According to PBE+D3, tetragonal Cs2SnCdI6 (cesium tin cadmium iodide) (P4/m) has a hole effective mass mh* harmonically averaged over directions of 0.318 m_e. According to DFT (PBE), monoclinic YGa2N3 (yttrium gallium nitride) (Cm) has a hole effective mass mh* harmonically averaged over directions of 2.453 m_e. According to r2SCAN meta-GGA, tetragonal BaAl2HfO6 (barium aluminum hafnium oxide) (P4/mmm) has a hole effective mass mh* harmonically averaged over directions of 2.071 m_e. At the DFT (PBEsol) level, rhombohedral chromium(III) oxide (Cr2O3) (R-3c) (+2% biaxial strain parallel to (10-10)) (remark: doubtful) shows a hole effective mass mh* harmonically averaged over directions of 3.345 m_e. According to GFN1-xTB (tight binding), trigonal MoWS3Se (P3m1) (under biaxial strain of +2% in the (0001) plane, other dimensions fixed) has a hole effective mass mh* harmonically averaged over directions of 0.622 m_e, a strain-induced change in total energy of 8.867 meV atom⁻¹ and a mean in-plane stress (negative in compression) of 3.853 GPa. According to r2SCAN+D3(BJ), an isolated sheet of SnCdSe2 (tin cadmium selenide) (uniaxial strain of +0.75% parallel to the shortest primitive vector) has a hole effective mass mh* harmonically averaged over directions of 0.680 m_e, a strain-induced change in total energy of 0.256 meV atom⁻¹ and a 2D uniaxial stress σ (positive in tension) of 0.224 N/m. According to GLLB-SC, monoclinic PbSi5C6 (Cm) has a hole effective mass mh* harmonically averaged over directions of 0.546 m_e. At the DFT (PBEsol) level, trigonal lanthanum gadolinium oxide (LaGdO3) (P3m1) shows a hole effective mass mh* harmonically averaged over directions of 1.248 m_e and a largest local magnetic moment (spin contribution) of 6.779 μ_B. According to vdW-DF-cx, fluorite magnesium fluoride (Fm-3m) (-3% [110] uniaxial strain, lateral dimensions fixed) has a hole effective mass mh* harmonically averaged over directions of 1.998 m_e, a strain-induced change in total energy of 4.807 meV atom⁻¹ and a longitudinal stress in uniaxial tension (+) or compression (−) of -5.066 GPa. At the LAK level, orthorhombic AlBAs2 (I212121) (under uniaxial strain of -2% in the [001] direction) shows a hole effective mass mh* harmonically averaged over directions of 0.273 m_e. At the DFT (PBEsol) level, monoclinic SiGe5N8 (Pm) (under uniaxial strain of -1% in the [010] direction) (remark: doubtful) shows a hole effective mass mh* harmonically averaged over directions of 3.759 m_e. According to DFT (PBE), InCrO3 (Pna21) has a hole effective mass mh* harmonically averaged over directions of 2.522 m_e and a largest local magnetic moment (spin contribution) of 2.813 μ_B. As measured, InCrO3 (Pnma) has an ordered moment of 2.5 μB (for Cr, at 1.5 K, by neutron diffraction, on a polycrystal).